* ZnZr2N in R3m, no. 160: vdW-DF2 cell volume per atom 17.5 Å³ per atom
* SrCu2O3 in Cmmm, no. 65, pressurized to 15 GPa: PBEsol cell volume per atom 11.4 Å³ per atom
* AlGa3S4 in C2: LDA cell volume per atom 20.1 Å³ per atom
* Cu2GaAlO4 in P-6m2, no. 187: PBEsol cell volume per atom 10.4 Å³ per atom
* AgCNS in Cm: LDA cell volume per atom 20.7 Å³ per atom; vs expt.: AgCNS (C2/c): volume 18.00 Å³/atom (293 K, diffraction)
* BeHgS2 in Pmc21: optPBE-vdW cell volume per atom 20.0 Å³ per atom
* AlNbO4 in P2/c: r2SCAN+D3(BJ) cell volume per atom 9.9 Å³ per atom
* BaCa2Bi2 in P-3m1: PET-OMAD-S (machine-learned potential) cell volume per atom 39.3 Å³ per atom
* HgZnSe2 in Cm, at 4 GPa: Stillinger-Weber (force field) cell volume per atom 23.8 Å³ per atom
* Y2B3C in Imm2, no. 44: PBEsol cell volume per atom 11.1 Å³ per atom
* MgZnY in P-62m: HSE06 cell volume per atom 24.4 Å³ per atom
* Ca2Ge in Fm-3m: r2SCAN cell volume per atom 30.8 Å³ per atom; vs expt.: Ca2Ge (P63mc): volume 31.39 Å³/atom (diffraction)
* LaAu2GeSi in I4mm: r2SCAN+SOC cell volume per atom 20.1 Å³ per atom
* YIn2AlN4 in Cmmm, no. 65: LDA cell volume per atom 11.6 Å³ per atom
* GaAl2BSb4 in Pm, no. 6: optPBE-vdW cell volume per atom 27.2 Å³ per atom
* SnZn3Te4 in P-43m, no. 215: BLYP cell volume per atom 36.2 Å³ per atom
* HgZn2Se3 in C2, no. 5: PET-OMat-S (machine-learned potential) cell volume per atom 23.5 Å³ per atom
* C2HgN2S2 in P21/c: PET-MAD-S 1.6+D3(BJ) (machine-learned potential) cell volume per atom 19.1 Å³ per atom; vs expt.: C2HgN2S2 (C2/m): volume 20.12 Å³/atom (diffraction)
* V3Zn6Al2Ga in C2/m, no. 12: PBEsol cell volume per atom 13.5 Å³ per atom
* BSF in P3m1: r2SCAN+D3(BJ) cell volume per atom 13.5 Å³ per atom
* Ca2RhAl3 in R-3m, no. 166: rev-vdW-DF2 cell volume per atom 19.7 Å³ per atom
* Au4In7Sn in P-43m, no. 215: AM05 cell volume per atom 23.4 Å³ per atom
* RaAlInTe4 in I222, no. 23, -2.4% uniaxial strain parallel to [100]: HSE06 cell volume per atom 38.2 Å³ per atom
* LiRhS2 in P-3m1, no. 164: PET-MAD-S 1.6+D3(BJ) (machine-learned potential) cell volume per atom 15.3 Å³ per atom